ordered InAs₀.₅Sb₀.₅ (space group P4̄m2), same cell size and shape as In₂PSb | DFT (PBE) (remark: without LO-TO splitting) | highest phonon wavenumber at q = 0 (without LO–TO splitting): 203 cm-1
Na₂O (space group Pn3̄m) | WC (remark: without LO-TO splitting) | highest phonon wavenumber at q = 0 (without LO–TO splitting): 438 cm-1
ordered Hf₀.₅Zr₀.₅O₂ (space group P4̄m2), (001) biaxial strain, ε = +1% | DFT (PBEsol) (remark: without LO-TO splitting) | highest phonon wavenumber at q = 0 (without LO–TO splitting): 646 cm-1
rutile MgF2 (space group P42/mnm) | DFT (r2SCAN) (remark: without LO-TO splitting) | highest phonon wavenumber at q = 0 (without LO–TO splitting): 518 cm-1; vs measured: highest zone-centre phonon 515 cm⁻¹ (polarized Raman scattering at room temperature)
InAlAsSb (space group R3m), -2.4% biaxial strain in the (0001) plane | DFT (PBE) (remark: without LO-TO splitting) | highest phonon wavenumber at q = 0 (without LO–TO splitting): 338 cm-1
NbRu₂IrO₈ (space group Cmm2) | PET-OMat-S (machine-learned potential) (remark: without LO-TO splitting) | highest phonon wavenumber at q = 0 (without LO–TO splitting): 732 cm-1
PtNiGe₃ (space group P3m1) | SevenNet-0 (machine-learned potential) (remark: without LO-TO splitting) | highest phonon wavenumber at q = 0 (without LO–TO splitting): 178 cm-1
Y₂CH₂ (space group I4̄m2) | DFT (r2SCAN) (remark: without LO-TO splitting) | highest phonon wavenumber at q = 0 (without LO–TO splitting): 1528 cm-1
ZrPtSi (space group F4̄3m), same cell size and shape as TiPtSi | DFT (PBE) (remark: without LO-TO splitting) | highest phonon wavenumber at q = 0 (without LO–TO splitting): 315 cm-1
Na₂Se (space group P6₃/mmc), under 0.5 GPa pressure | DFT (PBE) (remark: without LO-TO splitting) | highest phonon wavenumber at q = 0 (without LO–TO splitting): 230 cm-1
ordered Cd₀.₇₅Zn₀.₂₅S (space group P4̄3m) | DFT (PBEsol) (remark: without LO-TO splitting) | highest phonon wavenumber at q = 0 (without LO–TO splitting): 298 cm-1
Al3P2As (space group P3m1), -0.75% uniaxial strain along [0001] | GFN1-xTB (tight binding) (remark: without LO-TO splitting) | highest phonon wavenumber at q = 0 (without LO–TO splitting): 420 cm-1
ThIr2Si2 (space group P4/nmm), -1.5% biaxial strain in the (001) plane | DFT (PBEsol) (remark: without LO-TO splitting) | highest phonon wavenumber at q = 0 (without LO–TO splitting): 439 cm-1
PbZnS₂ (space group R3̄m) | DFT-LDA (remark: without LO-TO splitting) | highest phonon wavenumber at q = 0 (without LO–TO splitting): 323 cm-1
L12 Pd₃Au, +2% equibiaxial strain in (110), other strain components zero | DFT (PBE) (remark: without LO-TO splitting) | highest phonon wavenumber at q = 0 (without LO–TO splitting): 174 cm-1
ordered Zr₀.₅Ti₀.₅O₂ (space group I4̄m2) | DFT (PBE) (remark: without LO-TO splitting) | highest phonon wavenumber at q = 0 (without LO–TO splitting): 635 cm-1; vs measured: Zr0.5Ti0.5O2 (alloy, Pbcn): highest zone-centre phonon 799 cm⁻¹ (Raman spectroscopy)